Relaxed structures from a DFT study of W on Zn's site in ZnS (F-43m)

They can include metastable forms and reference structures, such as a clean host or a free molecule. Learned potentials proposed many of the starting structures, and made any amorphous part.

A periodic cell (S27WZn26, charge +4), relaxed in r2SCAN with forces of up to 0.34 eV/Å left:
54
Lattice="-8.0852 0 8.0852 0 8.0852 8.0852 -8.0852 8.0852 0" pbc="T T T"
Zn -5.282 5.286 0.129
Zn -2.843 2.844 0.151
Zn -5.384 2.701 2.698
Zn -2.704 5.383 2.704
Zn -2.807 0.135 2.808
Zn -0.155 2.844 2.842
Zn -7.957 5.285 2.807
Zn -5.26 7.944 2.826
S -4.041 4.029 4.045
S -6.746 6.741 4.068
S -9.417 9.413 4.068
Zn -7.932 2.841 5.247
Zn -2.848 7.934 5.239
Zn -5.271 0.14 5.272
Zn -0.13 5.284 5.279
Zn -2.696 2.702 5.388
Zn -10.754 5.424 5.414
Zn -5.379 5.384 5.383
Zn -8.081 8.085 5.441
Zn -5.422 10.76 5.422
S -9.431 6.737 6.74
S -6.741 9.428 6.743
S -6.751 4.063 6.751
S -4.065 6.745 6.75
S -12.101 9.414 6.753
S -9.419 12.103 6.752
Zn -5.246 2.841 7.932
Zn -2.804 5.284 7.959
Zn -8.086 5.447 8.084
Zn -10.729 8.086 8.09
Zn -5.442 8.088 8.082
Zn -8.085 10.737 8.088
W -8.072 16.146 8.092
S -14.909 9.355 9.344
S -9.419 4.061 9.418
S -12.103 6.743 9.426
S -6.739 6.738 9.432
S -9.43 9.428 9.432
S -4.062 9.414 9.418
S -6.749 12.103 9.426
S -9.381 14.888 9.372
S -12.122 12.128 9.46
Zn -8.088 8.088 10.729
Zn -5.414 5.425 10.755
Zn -10.749 10.762 10.751
S -9.423 6.745 12.104
S -6.751 9.417 12.105
S -12.132 9.471 12.123
S -14.794 12.131 12.134
S -9.456 12.129 12.125
S -12.125 14.805 12.13
S -12.134 12.133 14.795
S -9.332 9.329 14.923
S -14.873 14.883 14.876

A periodic cell (S27WZn26, charge +2, atomic moments summing to 1.7 μB), relaxed in r2SCAN with forces of up to 0.24 eV/Å left:
54
Lattice="-8.0852 0 8.0852 0 8.0852 8.0852 -8.0852 8.0852 0" pbc="T T T"
Zn -2.753 2.758 0.072
Zn -5.326 5.332 0.061
Zn -5.385 2.704 2.7
Zn -2.698 5.391 2.699
Zn -2.756 0.071 2.755
Zn -0.069 2.76 2.754
Zn -8.025 5.332 2.76
Zn -5.332 8.032 2.753
S -4.041 4.041 4.044
S -6.739 6.741 4.051
S -9.425 9.426 4.055
Zn -5.329 0.073 5.328
Zn -8.016 2.758 5.333
Zn -0.06 5.334 5.327
Zn -2.753 8.03 5.333
Zn -2.699 2.704 5.385
Zn -10.761 5.413 5.409
Zn -5.387 5.39 5.386
Zn -8.082 8.091 5.411
Zn -5.407 10.767 5.407
S -6.744 4.055 6.744
S -9.429 6.744 6.741
S -4.051 6.741 6.74
S -12.113 9.426 6.744
S -6.742 9.431 6.743
S -9.428 12.118 6.741
Zn -5.332 2.759 8.014
Zn -2.758 5.334 8.023
Zn -8.086 5.424 8.085
Zn -10.759 8.091 8.089
Zn -5.412 8.091 8.081
Zn -8.086 10.77 8.085
W -8.081 16.14 8.089
S -9.426 4.055 9.428
S -12.118 6.741 9.432
S -6.74 6.744 9.43
S -14.842 9.423 9.411
S -9.427 9.431 9.429
S -4.056 9.426 9.428
S -12.131 12.121 9.45
S -6.74 12.117 9.431
S -9.438 14.821 9.437
Zn -5.41 5.414 10.76
Zn -8.09 8.091 10.758
Zn -10.763 10.768 10.762
S -9.43 6.741 12.121
S -6.744 9.426 12.115
S -12.126 9.454 12.129
S -14.803 12.121 12.126
S -9.451 12.119 12.133
S -12.127 14.806 12.129
S -12.122 12.12 14.806
S -14.815 14.821 14.819
S -9.407 9.416 14.852

A periodic cell (S27WZn26), relaxed in r2SCAN with forces of up to 0.27 eV/Å left:
54
Lattice="-8.0852 0 8.0852 0 8.0852 8.0852 -8.0852 8.0852 0" pbc="T T T"
Zn -5.378 5.379 0.004
Zn -5.388 2.696 2.692
Zn -8.085 5.381 2.706
Zn -2.698 5.388 2.697
Zn -5.369 8.085 2.716
S -4.045 4.035 4.047
S -6.735 6.735 4.04
S -9.43 9.425 4.038
Zn -8.084 2.713 5.375
Zn -2.692 2.695 5.387
Zn -10.775 5.405 5.391
Zn -5.391 5.395 5.39
Zn -0.003 5.381 5.381
Zn -8.085 8.089 5.386
Zn -2.717 8.083 5.368
Zn -5.398 10.784 5.396
S -6.732 4.038 6.737
S -9.429 6.739 6.743
S -4.042 6.735 6.737
S -12.128 9.433 6.737
S -6.738 9.425 6.741
S -9.433 12.122 6.741
W -8.08 0.009 8.081
Zn -10.797 2.716 8.085
Zn -8.084 5.39 8.083
Zn -2.702 5.385 8.087
Zn -10.786 8.092 8.084
Zn -5.387 8.089 8.088
Zn -13.463 10.792 8.088
Zn -8.084 10.786 8.086
S -9.431 4.04 9.435
S -12.125 6.734 9.439
S -6.741 6.737 9.431
S -14.813 9.436 9.45
S -9.43 9.426 9.432
S -4.037 9.428 9.433
S -12.126 12.128 9.436
S -6.737 12.123 9.438
S -9.425 14.818 9.431
Zn -8.083 2.714 10.798
Zn -5.39 5.404 10.775
Zn -8.083 8.092 10.785
Zn -10.775 10.784 10.771
Zn -10.788 16.162 10.787
S -9.436 6.734 12.126
S -6.734 9.434 12.13
S -12.126 9.458 12.128
S -14.811 12.133 12.13
S -9.443 12.126 12.127
S -12.13 14.826 12.133
Zn -13.472 16.167 13.473
S -9.45 9.443 14.808
S -12.128 12.131 14.81
S -14.823 14.808 14.827

A periodic cell (S27WZn26, atomic moments summing to 1.5 μB), relaxed in r2SCAN with forces of up to 0.27 eV/Å left:
54
Lattice="-8.0852 0 8.0852 0 8.0852 8.0852 -8.0852 8.0852 0" pbc="T T T"
Zn -5.384 2.689 2.696
Zn -8.075 5.399 2.691
Zn -2.686 5.366 2.686
Zn -8.077 10.791 2.727
Zn -5.339 8.032 2.752
S -4.04 4.03 4.048
S -9.428 9.425 4.044
S -6.735 6.716 4.067
Zn -2.76 8.023 5.322
Zn -10.778 5.402 5.395
Zn -5.396 5.367 5.407
Zn -8.082 8.09 5.394
Zn -10.778 10.778 5.394
Zn -5.393 10.782 5.394
Zn -8.083 13.48 5.398
S -6.746 4.008 6.75
S -9.427 6.734 6.745
S -4.05 6.716 6.744
S -12.128 9.429 6.742
S -6.731 9.426 6.744
S -9.429 12.124 6.742
W -8.12 0.184 8.046
Zn -8.085 5.386 8.085
Zn -10.782 8.089 8.087
Zn -5.387 8.086 8.088
Zn -13.442 10.794 8.103
Zn -8.082 10.785 8.087
Zn -2.745 10.808 8.081
Zn -10.756 13.491 8.098
Zn -5.408 13.486 8.089
S -9.421 4.008 9.425
S -12.112 6.715 9.434
S -6.742 6.732 9.433
S -9.43 9.428 9.434
S -4.035 9.423 9.434
S -12.11 12.14 9.444
S -6.734 12.117 9.44
S -9.385 14.856 9.411
S -14.733 9.41 9.524
Zn -5.387 5.403 10.779
Zn -8.086 8.091 10.782
Zn -10.776 10.78 10.781
Zn -10.769 16.147 10.779
S -9.427 6.714 12.114
S -6.733 9.423 12.132
S -12.133 9.451 12.125
S -14.81 12.138 12.135
S -9.444 12.149 12.112
S -12.125 14.826 12.132
Zn -8.077 10.814 13.419
Zn -13.478 16.148 13.484
S -9.564 9.471 14.682
S -12.148 12.149 14.814
S -14.854 14.851 14.858

A periodic cell (S27WZn26, atomic moments summing to 3.1 μB), relaxed in r2SCAN with forces of up to 0.28 eV/Å left:
54
Lattice="-8.0852 0 8.0852 0 8.0852 8.0852 -8.0852 8.0852 0" pbc="T T T"
Zn -5.386 5.375 0.023
Zn -8.057 5.372 2.702
Zn -2.699 5.386 2.694
Zn -5.371 8.077 2.723
S -4.041 4.026 4.044
S -6.73 6.727 4.048
S -9.427 9.422 4.032
Zn -8.083 2.745 5.36
Zn -10.779 5.395 5.393
Zn -5.386 5.387 5.391
Zn -0.028 5.372 5.383
Zn -8.082 8.087 5.387
Zn -10.788 10.76 5.387
Zn -5.393 10.779 5.39
S -6.736 4.04 6.741
S -9.431 6.738 6.739
S -4.037 6.732 6.73
S -12.142 9.42 6.746
S -6.734 9.421 6.74
S -9.44 12.098 6.733
W -8.083 0.087 8.088
Zn -10.803 2.74 8.081
Zn -5.365 2.737 8.088
Zn -8.085 5.398 8.085
Zn -2.698 5.376 8.062
Zn -10.786 8.085 8.089
Zn -5.384 8.084 8.083
Zn -8.085 10.775 8.085
S -9.43 4.041 9.432
S -12.131 6.73 9.441
S -6.738 6.737 9.434
S -9.432 9.421 9.433
S -4.025 9.422 9.425
S -12.109 12.142 9.444
S -6.729 12.098 9.439
S -9.423 14.756 9.434
S -14.738 9.517 9.529
Zn -8.088 2.743 10.811
Zn -5.391 5.397 10.778
Zn -8.087 8.087 10.785
Zn -10.779 10.778 10.779
Zn -5.382 10.761 10.783
Zn -10.771 16.157 10.771
S -9.438 6.727 12.124
S -12.128 9.447 12.128
S -6.741 9.425 12.141
S -14.809 12.145 12.145
S -9.446 12.144 12.11
S -12.126 14.824 12.13
Zn -10.8 8.08 13.445
Zn -13.486 16.157 13.484
S -9.514 9.516 14.731
S -12.145 12.141 14.81
S -14.831 14.755 14.823

A periodic cell (S27WZn26, charge -2), relaxed in r2SCAN with forces of up to 0.22 eV/Å left:
54
Lattice="-8.0852 0 8.0852 0 8.0852 8.0852 -8.0852 8.0852 0" pbc="T T T"
Zn -2.761 2.763 0.069
S -4.063 4.037 4.025
S -6.749 6.745 4.001
S -9.445 9.42 4.034
Zn -8.007 2.77 5.32
Zn -2.707 2.7 5.376
Zn -5.417 5.41 5.357
Zn -8.079 8.08 5.371
Zn -2.022 7.393 6.074
S -6.715 4.053 6.743
S -9.434 6.73 6.742
S -12.136 9.425 6.724
S -6.734 9.414 6.738
S -9.445 12.106 6.732
S -4.101 6.61 6.797
Zn -8.081 5.389 8.089
Zn -10.802 8.083 8.093
Zn -5.369 8.072 8.069
Zn -13.516 10.718 8.117
Zn -8.091 10.779 8.082
Zn -10.784 13.419 8.192
S -9.417 14.915 9.299
S -12.163 6.739 9.422
S -6.733 6.739 9.438
S -14.918 9.355 9.351
S -9.434 9.414 9.438
S -4.064 9.426 9.446
S -6.755 12.139 9.413
S -9.432 4.054 9.45
S -12.147 12.045 9.477
Zn -16.145 10.727 10.747
Zn -8.153 13.57 10.675
Zn -10.747 16.117 10.738
Zn -10.811 5.408 10.759
Zn -8.104 8.071 10.804
Zn -13.475 8.196 10.775
Zn -5.42 10.785 10.751
Zn -13.479 13.449 10.777
Zn -10.825 10.708 10.872
S -9.377 6.615 12.076
S -6.724 9.424 12.107
S -14.775 12.047 12.114
S -9.438 12.187 12.058
S -12.142 14.821 12.115
S -12.082 9.326 12.176
Zn -13.381 10.71 13.436
Zn -16.072 13.416 13.472
Zn -10.789 13.466 13.466
Zn -13.517 16.118 13.511
S -9.72 9.799 14.523
S -12.194 12.19 14.823
S -14.963 14.915 14.832
W -8.469 8.412 15.789
Zn -13.581 13.576 16.099

A periodic cell (S27WZn26, charge -2, atomic moments summing to 1.5 μB), relaxed in r2SCAN with forces of up to 0.23 eV/Å left:
54
Lattice="-8.0852 0 8.0852 0 8.0852 8.0852 -8.0852 8.0852 0" pbc="T T T"
Zn -1.959 2.011 0.687
S -4.064 4.057 4.044
S -6.754 6.734 4.036
S -9.442 9.441 4.069
Zn -2.707 2.706 5.386
Zn -5.423 5.395 5.396
Zn -8.086 8.107 5.39
S -6.77 4.018 6.717
S -9.438 6.741 6.721
S -4.05 6.734 6.716
S -12.144 9.435 6.728
S -6.722 9.449 6.726
S -9.441 12.132 6.734
W -8.323 0.337 8.062
Zn -5.404 2.693 8.09
Zn -8.099 5.4 8.073
Zn -2.675 5.422 8.096
Zn -10.794 8.085 8.076
Zn -5.36 8.128 8.081
Zn -8.079 10.794 8.079
S -12.151 6.733 9.403
S -6.715 6.736 9.405
S -9.436 9.43 9.426
S -12.132 12.136 9.415
S -6.738 12.146 9.408
S -9.425 14.837 9.432
S -9.404 4.15 9.489
S -14.765 9.443 9.497
S -4.104 9.413 9.507
Zn -8.107 13.489 10.733
Zn -8.074 2.711 10.776
Zn -10.812 5.415 10.753
Zn -13.468 8.079 10.766
Zn -8.077 8.079 10.766
Zn -10.79 10.79 10.782
Zn -5.412 10.803 10.758
Zn -13.476 13.483 10.793
Zn -10.785 16.136 10.787
S -9.419 6.696 12.085
S -6.721 9.423 12.096
S -12.177 9.461 12.087
S -9.457 12.172 12.086
S -14.8 12.135 12.154
S -12.133 14.802 12.161
Zn -10.829 8.021 13.328
Zn -8.091 10.788 13.365
Zn -13.394 10.871 13.528
Zn -10.85 13.416 13.532
Zn -16.128 13.508 13.502
Zn -13.522 16.11 13.5
S -9.614 9.52 14.47
S -12.068 12.088 14.917
S -14.912 14.891 14.87
Zn -13.483 13.482 16.037

A periodic cell (S27WZn26, charge -2, atomic moments summing to 3.1 μB), relaxed in r2SCAN with forces of up to 0.25 eV/Å left:
54
Lattice="-8.0852 0 8.0852 0 8.0852 8.0852 -8.0852 8.0852 0" pbc="T T T"
Zn -1.97 1.996 0.657
Zn -0.046 2.683 2.652
Zn -5.342 8.052 2.744
S -4.06 4.05 4.035
S -6.746 6.725 4.047
S -9.459 9.424 4.073
Zn -2.708 2.706 5.387
Zn -5.409 5.392 5.399
Zn -8.089 8.099 5.39
S -6.769 4.046 6.709
S -9.453 6.744 6.716
S -4.049 6.738 6.72
S -12.144 9.433 6.716
S -6.734 9.437 6.73
S -9.444 12.134 6.729
W -8.163 0.417 8.105
Zn -5.436 2.683 8.053
Zn -8.107 5.408 8.065
Zn -2.685 5.417 8.101
Zn -10.803 8.09 8.074
Zn -5.38 8.107 8.081
Zn -8.087 10.794 8.074
S -12.154 6.732 9.409
S -6.74 6.738 9.412
S -9.448 9.435 9.419
S -12.149 12.146 9.404
S -6.743 12.146 9.406
S -9.443 14.814 9.433
S -9.429 4.156 9.466
S -4.088 9.396 9.488
S -14.643 9.505 9.602
Zn -5.402 10.804 10.743
Zn -8.111 13.5 10.737
Zn -10.809 5.42 10.756
Zn -5.416 5.38 10.792
Zn -8.095 8.091 10.769
Zn -10.806 10.809 10.767
Zn -10.791 16.122 10.793
S -9.437 6.714 12.092
S -6.726 9.438 12.078
S -12.153 9.474 12.111
S -14.84 12.119 12.143
S -9.455 12.171 12.079
S -12.152 14.786 12.156
Zn -10.837 8.055 13.369
Zn -8.092 10.79 13.389
Zn -8.063 5.422 13.48
Zn -5.443 8.07 13.477
Zn -13.424 10.871 13.521
Zn -10.851 13.405 13.522
S -9.555 9.489 14.485
S -14.865 14.855 14.836
S -12.071 12.068 14.906
Zn -13.464 13.463 16.049

A periodic cell (S27WZn26, charge -4), relaxed in r2SCAN with forces of up to 0.14 eV/Å left:
54
Lattice="-8.0852 0 8.0852 0 8.0852 8.0852 -8.0852 8.0852 0" pbc="T T T"
Zn -2.282 2.222 0.314
Zn -0.549 1.898 1.959
S -4.062 4.086 4.023
S -6.736 6.771 4.016
S -9.505 9.376 4.046
Zn -2.661 2.748 5.343
Zn -8.003 2.796 5.325
Zn -5.41 5.435 5.391
Zn -8.09 8.12 5.369
Zn -1.94 7.446 6.163
S -9.44 6.744 6.714
S -12.077 9.447 6.674
S -6.743 9.458 6.718
S -9.412 12.15 6.714
S -6.704 4.065 6.762
S -4.116 6.668 6.806
Zn -8.12 5.401 8.106
Zn -10.786 8.097 8.087
Zn -5.419 8.1 8.072
Zn -13.415 10.754 8.091
Zn -8.085 10.813 8.073
Zn -10.754 13.474 8.158
S -14.644 9.295 9.309
S -6.741 6.737 9.446
S -12.158 6.773 9.418
S -9.431 9.453 9.448
S -6.769 12.211 9.405
S -9.46 14.905 9.382
S -9.461 4.184 9.46
S -4.166 9.4 9.502
S -12.123 12.1 9.467
Zn -5.437 10.849 10.737
Zn -8.163 13.596 10.712
Zn -10.781 5.484 10.752
Zn -8.082 8.1 10.81
Zn -13.401 8.211 10.845
Zn -13.558 13.387 10.83
Zn -10.868 16.069 10.789
Zn -10.84 10.741 10.888
S -14.889 12 12.046
S -9.378 6.707 12.116
S -6.7 9.464 12.112
S -9.436 12.208 12.076
S -12.09 9.403 12.226
S -12.199 14.769 12.164
Zn -13.414 10.88 13.403
Zn -15.992 13.453 13.402
Zn -10.845 13.405 13.53
Zn -13.526 16.115 13.528
S -9.682 9.783 14.371
S -12.166 12.137 14.898
S -14.994 14.962 14.863
W -8.492 8.463 16.014
Zn -13.536 13.595 16.022

A periodic cell (S27WZn26, charge -4, atomic moments summing to 1.6 μB), relaxed in r2SCAN with forces of up to 0.21 eV/Å left:
54
Lattice="-8.0852 0 8.0852 0 8.0852 8.0852 -8.0852 8.0852 0" pbc="T T T"
Zn -0.581 1.964 1.925
Zn -5.423 2.79 2.65
Zn -8.056 5.469 2.689
S -4.055 4.102 4.015
S -6.711 6.845 3.982
S -9.526 9.406 4.044
Zn -7.906 2.924 5.217
Zn -5.419 5.484 5.335
Zn -2.682 2.757 5.357
Zn -8.111 8.127 5.356
Zn -2.031 7.532 6.238
S -6.676 4.132 6.73
S -9.44 6.738 6.714
S -12.094 9.462 6.696
S -6.772 9.466 6.708
S -9.42 12.152 6.711
S -4.23 6.744 6.771
Zn -2.584 5.598 8.013
Zn -5.311 2.777 8.088
Zn -8.148 5.347 8.112
Zn -10.783 8.101 8.082
Zn -5.543 8.07 8.1
W -0.42 8.236 8.07
Zn -8.106 10.808 8.064
Zn -2.373 9.867 8.332
S -14.636 9.414 9.288
S -9.536 4.077 9.369
S -12.126 6.761 9.423
S -9.443 9.465 9.447
S -12.068 12.214 9.402
S -6.757 12.203 9.387
S -6.817 6.704 9.479
S -4.257 9.331 9.543
S -9.513 14.808 9.63
Zn -10.711 5.443 10.74
Zn -8.132 8.102 10.842
Zn -13.37 8.281 10.778
Zn -10.854 10.81 10.832
Zn -13.556 13.373 10.814
Zn -10.947 16.098 10.9
S -14.892 11.991 12.042
S -6.685 9.47 12.075
S -9.436 12.233 12.067
S -9.415 6.717 12.161
S -12.038 9.433 12.201
S -12.246 14.739 12.229
Zn -13.407 10.871 13.386
Zn -16.024 13.442 13.386
Zn -5.466 8.084 13.542
Zn -10.84 13.38 13.56
S -9.318 9.764 14.395
S -12.121 12.048 14.906
S -14.926 14.88 14.857
Zn -13.451 13.54 16.039

A periodic cell (S27WZn26, charge -3, atomic moments summing to 0.9 μB), relaxed in r2SCAN:
54
Lattice="-8.0852 0 8.0852 0 8.0852 8.0852 -8.0852 8.0852 0" pbc="T T T"
Zn -2.375 2.291 0.303
Zn -0.545 2.003 1.933
S -4.056 4.078 4.016
S -6.738 6.77 4.009
S -9.495 9.392 4.014
Zn -2.66 2.745 5.344
Zn -7.963 2.803 5.338
Zn -5.402 5.438 5.367
Zn -8.091 8.123 5.357
Zn -2.008 7.453 6.123
S -9.434 6.748 6.711
S -12.079 9.446 6.689
S -6.748 9.451 6.72
S -9.423 12.155 6.727
S -6.689 4.086 6.761
S -4.117 6.67 6.804
Zn -8.099 5.42 8.094
Zn -10.781 8.09 8.092
Zn -5.437 8.095 8.078
Zn -13.428 10.769 8.088
Zn -8.09 10.801 8.073
Zn -10.775 13.476 8.161
S -14.677 9.3 9.296
S -9.453 4.189 9.449
S -12.154 6.764 9.423
S -9.43 9.445 9.448
S -6.77 12.198 9.41
S -9.454 14.907 9.395
S -6.735 6.73 9.461
S -4.164 9.384 9.511
S -12.116 12.098 9.47
Zn -5.44 10.845 10.746
Zn -8.148 13.585 10.721
Zn -10.782 5.479 10.768
Zn -8.089 8.094 10.807
Zn -13.417 8.208 10.832
Zn -13.555 13.377 10.84
Zn -10.875 16.076 10.818
Zn -10.826 10.738 10.888
S -9.376 6.694 12.125
S -6.7 9.45 12.115
S -14.881 11.991 12.06
S -9.421 12.201 12.086
S -12.087 9.391 12.21
S -12.193 14.754 12.182
Zn -13.406 10.859 13.408
Zn -16.005 13.431 13.408
Zn -10.831 13.392 13.55
Zn -13.516 16.14 13.532
S -9.694 9.814 14.367
S -12.139 12.095 14.921
S -14.941 14.909 14.858
W -8.522 8.521 15.919
Zn -13.503 13.551 16.068

A periodic cell (S27WZn26, charge -3, atomic moments summing to 2.5 μB), relaxed in r2SCAN with forces of up to 0.29 eV/Å left:
54
Lattice="-8.0852 0 8.0852 0 8.0852 8.0852 -8.0852 8.0852 0" pbc="T T T"
Zn -2.357 2.32 0.204
Zn -0.6 1.95 1.935
Zn -8.06 5.457 2.678
S -4.052 4.082 4.013
S -6.726 6.809 4.003
S -9.512 9.396 4.041
Zn -7.993 2.911 5.243
Zn -5.408 5.455 5.341
Zn -5.452 0.006 5.447
Zn -2.684 2.745 5.354
Zn -8.091 8.133 5.363
Zn -1.996 7.431 6.159
S -6.705 4.112 6.723
S -9.433 6.756 6.712
S -12.099 9.464 6.704
S -6.751 9.459 6.723
S -9.434 12.144 6.721
S -4.167 6.705 6.775
W -0.461 8.283 8.005
Zn -5.357 2.747 8.078
Zn -8.097 5.425 8.089
Zn -2.692 5.438 8.086
Zn -10.779 8.104 8.082
Zn -5.462 8.097 8.089
Zn -8.103 10.796 8.066
S -14.666 9.356 9.284
S -9.429 4.156 9.438
S -12.124 6.763 9.423
S -9.44 9.457 9.446
S -12.122 12.143 9.447
S -6.753 12.164 9.406
S -6.767 6.752 9.471
S -4.141 9.389 9.477
S -9.538 14.768 9.572
Zn -5.404 10.825 10.739
Zn -10.762 5.453 10.759
Zn -8.12 8.111 10.829
Zn -13.394 8.237 10.799
Zn -10.852 10.766 10.85
Zn -13.571 13.386 10.827
Zn -10.924 16.105 10.87
S -9.461 12.243 12.05
S -9.389 6.691 12.133
S -6.712 9.476 12.104
S -14.86 11.988 12.072
S -12.056 9.395 12.197
S -12.236 14.753 12.206
Zn -13.391 10.839 13.405
Zn -16.026 13.418 13.4
Zn -10.838 13.42 13.546
S -9.489 9.758 14.396
S -14.893 14.859 14.849
S -12.101 12.068 14.917
Zn -13.46 13.517 16.089

A periodic cell (S27WZn26, charge -1, atomic moments summing to 0.6 μB), relaxed in r2SCAN with forces of up to 0.25 eV/Å left:
54
Lattice="-8.0852 0 8.0852 0 8.0852 8.0852 -8.0852 8.0852 0" pbc="T T T"
Zn -5.373 8.083 2.716
S -4.039 4.033 4.046
S -9.424 9.429 4.04
S -6.731 6.724 4.051
Zn -2.731 8.043 5.349
Zn -10.783 5.397 5.388
Zn -5.395 5.383 5.4
Zn -8.082 8.087 5.383
Zn -10.779 10.772 5.392
S -6.734 4.019 6.744
S -9.426 6.73 6.745
S -4.042 6.716 6.746
S -12.133 9.429 6.745
S -6.735 9.426 6.745
S -9.435 12.12 6.735
W -8.148 0.14 8.024
Zn -8.083 5.377 8.086
Zn -10.79 8.087 8.087
Zn -5.378 8.088 8.087
Zn -13.467 10.773 8.131
Zn -8.082 10.799 8.088
Zn -2.727 10.8 8.072
Zn -10.748 13.494 8.121
S -9.426 4.02 9.436
S -12.123 6.725 9.439
S -6.737 6.731 9.432
S -9.428 9.426 9.433
S -4.028 9.419 9.439
S -12.117 12.134 9.442
S -6.726 12.117 9.444
S -9.371 14.85 9.395
S -14.788 9.409 9.476
Zn -10.774 5.382 10.773
Zn -8.083 8.088 10.789
Zn -16.128 10.778 10.794
Zn -10.777 10.785 10.784
Zn -5.384 10.768 10.782
Zn -13.468 13.483 10.786
Zn -8.1 13.494 10.762
Zn -10.744 16.12 10.766
S -9.424 6.715 12.121
S -6.729 9.42 12.136
S -12.126 9.453 12.129
S -14.809 12.136 12.14
S -9.443 12.143 12.117
S -12.126 14.834 12.131
Zn -8.093 10.798 13.439
Zn -13.47 10.784 13.479
Zn -16.138 13.493 13.503
Zn -13.495 16.121 13.51
S -9.547 9.491 14.703
S -12.14 12.145 14.814
S -14.867 14.851 14.879
Zn -13.498 13.498 16.152

A periodic cell (S27WZn26, charge -1, atomic moments summing to 2.2 μB), relaxed in r2SCAN with forces of up to 0.28 eV/Å left:
54
Lattice="-8.0852 0 8.0852 0 8.0852 8.0852 -8.0852 8.0852 0" pbc="T T T"
Zn -0.013 2.707 2.714
Zn -5.352 8.049 2.738
S -4.041 4.023 4.043
S -6.744 6.71 4.043
S -9.439 9.409 4.031
Zn -8.076 2.705 5.373
Zn -5.388 5.388 5.393
Zn -8.083 8.087 5.379
Zn -2.729 8.056 5.352
Zn -10.786 10.747 5.386
Zn -8.068 13.477 5.432
S -6.736 4.041 6.739
S -9.432 6.733 6.737
S -4.033 6.713 6.744
S -12.142 9.409 6.731
S -6.73 9.419 6.736
S -9.438 12.091 6.729
W -8.071 0.3 8.099
Zn -5.372 2.706 8.077
Zn -8.086 5.392 8.085
Zn -10.795 8.084 8.085
Zn -5.374 8.084 8.084
Zn -8.086 10.777 8.085
Zn -2.712 10.79 8.088
Zn -10.731 13.474 8.107
Zn -5.442 13.476 8.062
S -9.35 14.842 9.35
S -9.434 4.04 9.433
S -12.135 6.713 9.426
S -6.736 6.734 9.433
S -9.438 9.418 9.437
S -4.028 9.412 9.44
S -12.114 12.142 9.436
S -6.732 12.093 9.441
S -14.681 9.522 9.58
Zn -8.105 13.479 10.734
Zn -10.729 16.093 10.731
Zn -10.781 5.39 10.777
Zn -8.087 8.085 10.791
Zn -5.386 10.75 10.784
Zn -10.781 10.792 10.783
Zn -13.469 13.479 10.785
S -9.427 6.713 12.13
S -6.732 9.41 12.139
S -12.125 9.453 12.129
S -14.819 12.144 12.14
S -9.434 12.144 12.116
S -12.126 14.834 12.129
Zn -13.474 10.791 13.472
Zn -10.787 13.476 13.469
Zn -13.529 16.092 13.522
S -9.557 9.512 14.693
S -12.142 12.143 14.82
S -14.909 14.841 14.902

A periodic cell (S27WZn26, charge +1, atomic moments summing to 0.9 μB), relaxed in r2SCAN:
54
Lattice="-8.0852 0 8.0852 0 8.0852 8.0852 -8.0852 8.0852 0" pbc="T T T"
Zn -2.716 2.727 0.032
Zn -5.348 5.355 0.032
Zn -2.722 0.034 2.728
Zn -5.389 2.697 2.7
Zn -0.036 2.736 2.731
Zn -8.053 5.369 2.726
Zn -2.696 5.393 2.702
Zn -5.356 8.06 2.73
S -4.042 4.037 4.043
S -6.739 6.742 4.046
S -9.424 9.426 4.047
Zn -5.363 0.034 5.358
Zn -8.05 2.737 5.354
Zn -2.696 2.698 5.387
Zn -10.771 5.405 5.399
Zn -5.388 5.392 5.385
Zn -0.032 5.369 5.359
Zn -8.084 8.091 5.402
Zn -2.731 8.06 5.354
Zn -5.398 10.779 5.403
S -6.741 4.05 6.736
S -9.431 6.738 6.74
S -4.049 6.738 6.734
S -12.125 9.429 6.739
S -6.736 9.43 6.742
S -9.43 12.121 6.737
Zn -5.37 2.728 8.057
Zn -8.085 5.407 8.085
Zn -2.734 5.359 8.056
Zn -10.775 8.091 8.084
Zn -5.396 8.091 8.085
Zn -8.085 10.779 8.085
W -8.081 16.147 8.086
S -9.428 4.051 9.436
S -12.119 6.737 9.438
S -6.738 6.739 9.431
S -14.833 9.43 9.419
S -9.432 9.43 9.429
S -4.044 9.428 9.434
S -12.134 12.121 9.439
S -6.738 12.119 9.436
S -9.447 14.818 9.416
Zn -5.399 5.405 10.769
Zn -8.087 8.092 10.767
Zn -10.772 10.779 10.766
S -9.429 6.743 12.127
S -6.745 9.425 12.126
S -12.127 9.452 12.127
S -14.812 12.127 12.132
S -9.443 12.127 12.124
S -12.127 14.817 12.129
S -9.421 9.427 14.841
S -12.119 12.12 14.816
S -14.806 14.813 14.841

A periodic cell (S27WZn26, charge +1, atomic moments summing to 2.4 μB), relaxed in r2SCAN with forces of up to 0.29 eV/Å left:
54
Lattice="-8.0852 0 8.0852 0 8.0852 8.0852 -8.0852 8.0852 0" pbc="T T T"
Zn -5.363 5.388 0.041
Zn -2.728 0.048 2.732
Zn -5.39 2.702 2.693
Zn -8.043 5.387 2.726
Zn -2.683 5.357 2.687
Zn -8.091 10.803 2.744
Zn -5.317 8.014 2.77
S -4.039 4.028 4.045
S -6.729 6.724 4.075
S -9.424 9.428 4.057
Zn -8.066 2.74 5.327
Zn -2.776 8.011 5.308
Zn -5.355 0.048 5.356
Zn -2.69 2.705 5.396
Zn -10.771 5.406 5.399
Zn -5.397 5.357 5.402
Zn -0.025 5.39 5.368
Zn -8.081 8.089 5.407
Zn -5.396 10.776 5.397
S -9.427 6.732 6.744
S -4.063 6.722 6.737
S -12.115 9.428 6.747
S -6.738 9.434 6.743
S -9.426 12.135 6.743
S -6.748 4.005 6.755
W -8.11 0.096 8.061
Zn -8.086 5.391 8.085
Zn -2.714 5.39 8.061
Zn -10.765 8.088 8.089
Zn -5.404 8.088 8.081
Zn -13.432 10.799 8.082
Zn -8.085 10.784 8.086
Zn -2.756 10.823 8.099
S -9.416 4.003 9.422
S -12.098 6.724 9.441
S -6.742 6.732 9.427
S -9.429 9.434 9.431
S -4.051 9.428 9.427
S -12.117 12.136 9.444
S -6.738 12.129 9.433
S -9.418 14.842 9.443
S -14.744 9.389 9.516
Zn -5.399 5.405 10.77
Zn -8.09 8.088 10.763
Zn -10.773 10.777 10.773
S -9.433 6.723 12.105
S -6.744 9.427 12.116
S -12.13 9.451 12.125
S -14.809 12.137 12.14
S -9.447 12.144 12.112
S -12.127 14.82 12.129
S -9.541 9.442 14.709
S -12.145 12.145 14.809
S -14.815 14.843 14.835
